Calculated properties

Lu4Rh7Ge6 (Im-3m), neutral vacancy on the Rh sublattice (6-fold site), 34-atom cell, from the pure elements / r2SCAN / formation enthalpy: 3.54 eV
Ba4SbTe2Cl (100) (I4/mmm), 10.3 Å film / HSE06 / calculated minimum direct band gap: 1.291 eV
TaV3Te8 (P-6m2), neutral vacancy on the Te sublattice (site 2 of 4), 36-atom cell / HSE06+D3(BJ) / DOS within ~0.4 eV of EF: 0.299 states/eV per atom / spin polarization P close to the Fermi level: 13.57 % / cell spin magnetic moment: 10.15 μ_B / largest on-site spin moment: 1.756 μ_B
TaMoS3Se (P3m1), neutral Se-on-S antisite (site 4 of 6), 36-atom cell, from the pure elements / HSE06+D3(BJ) (remark: doubtful: it includes the strain energy of another functional's geometry) / formation enthalpy: 0.29 eV
MgPtNiAl (F-43m) / PBEsol / E_form: -0.68 eV per atom
Fr4RbBr5 (100) (Immm), 5.1 Å film / PBEsol / electron affinity (EA): 1.58 eV
Bi2SSe2 (R3m), freestanding sheet, 1 layer / r2SCAN+D3(BJ) / electron effective mass m*: 0.14 mₑ
V3Te (Pm-3n) / RPA@r2SCAN / E_form: -0.20 eV per atom
L21 ZrNi2Sn (110), 11.0 Å film / SevenNet-l3i5 (machine-learned potential) / specific surface energy: 1.24 J m-2
CaCo2B2N (100) (I4/mmm), 3.4 Å film / LDA / net spin moment: 0.29 Bohr magnetons per atom
Sc2Pt5Zn, (100)-oriented film, about 8 Å thick (on the ordered crystal's own axes), with Ir for the outermost Pt / PBEsol / work function: 4.14 eV
wurtzite GaAs (P63mc), Hf substituting for Ga, 4.17% Hf / HSE06 (remark: doubtful) / cell spin magnetic moment: 0.500 μ_B / largest on-site spin moment: 0.141 μ_B
NbNO (I41md) / LDA / calculated bandgap: 1.03 eV [experiment: NbNO (P21/c): band gap = 2.1 eV (film)]
MgAgP (110) (F-43m), 6.4 Å film / HSE06 / average nearest-neighbour interatomic distance: 2.588 angstrom / slab thickness d between the centres of the outermost atoms: 4.534 angstrom / shortest interatomic distance d_min: 2.551 angstrom
CaCu2Al (P6_3/mmc), neutral vacancy on the Cu sublattice, 32-atom cell / mBEEF / DOS within ~0.4 eV of EF: 0.452 states/eV per atom
Fe2PdMn2Co4 (C2/m) / PBEsol (remark: doubtful) / volume: 10.9 Å3/atom
Ca4PtAu (C2/c) / SevenNet-0 (machine-learned potential) / E_form: -0.71 eV per atom
Ca5Cu2Cd (Fmmm), Sr substituting for Ca (9-fold site), 1 in 20 / PBEsol / DOS within ~0.4 eV of EF: 0.708 states/eV per atom
LaCN2F (110) (P2_1/m), 6.3 Å film / HSE06 / average nearest-neighbour interatomic distance: 1.667 angstrom / slab thickness d between the centres of the outermost atoms: 5.875 angstrom / shortest interatomic distance d_min: 1.209 angstrom
HfGe2 (P6_222) / r2SCAN / volume: 17.6 Å3/atom [experiment: HfGe2 (Cmcm): volume = 18.03 Å³/atom (diffraction)]
ZrTaSn2Se8 (P2/m), sheet, 2 layers / rVV10 (remark: doubtful: the cells may differ in a second way, such as a distortion that only some of them made, so their differences needn't come from the stated change) / work function: 5.67 eV
In4Al2P3As3 (P3m1) / r2SCAN / a-axis lattice constant: 4.145 angstrom / c-axis lattice parameter: 20.33 angstrom
TiPt2S2Se4 (P-3m1), P substituting for Se (site 1 of 2), 1 in 16 / r2SCAN+D3(BJ) / a-axis lattice constant: 3.633 angstrom / c-axis lattice parameter: 16.12 angstrom / ⟨d⟩ from the doped site to its 3 NNs: 2.367 angstrom / relative change in volume per atom: -1.983 %
MnTiF6 (Fm-3m), (001) surface, 15.8 Å film / r2SCAN / largest on-site spin moment: 4.387 μ_B
CoAgAl2 (11-20) (P-3m1), 8.5 Å film / PBEsol / net spin moment: 0.18 Bohr magnetons per atom
CaPdNi2 (R-3m), neutral vacancy on the Ca sublattice (6-fold site), 36-atom cell, from the pure elements / r2SCAN+rVV10 (remark: doubtful: it includes the strain energy of another functional's geometry) / formation enthalpy: 3.81 eV
cubic perovskite CsCdF3 (Pm-3m), Hg-on-Cd substitution, 1 in 7 / DD-RSH-CAM / calculated largest spacing between adjacent energy levels near the Fermi level: 7.781 eV / calculated highest occupied to lowest unoccupied eigenvalue gap: 7.781 eV
BaCu4As2 (R-3m) / r2SCAN / DOS within ~0.2 eV of EF: 0.228 states/eV per atom
Au2Sb (P6_3/mmc) / r2SCAN / DOS within ~0.4 eV of EF: 0.370 states/eV per atom
ordered InAs0.6Sb0.4 (100) (C2/m), 9.3 Å film / HISS+SOC (remark: doubtful: it includes the strain energy of another functional's geometry) / specific surface energy: 0.45 J m-2
Si8P7N (Cm) / r2SCAN / hole effective mass (harmonic mean over directions): 0.424 mₑ / median optical transition energy: 4.195 eV
Ge7Si3 (Cm), P substituting for Si (site 1 of 3), 1 in 9 / mTASK / calculated largest spacing between adjacent energy levels near the Fermi level: 1.128 eV / calculated highest occupied to lowest unoccupied eigenvalue gap: 0.000 eV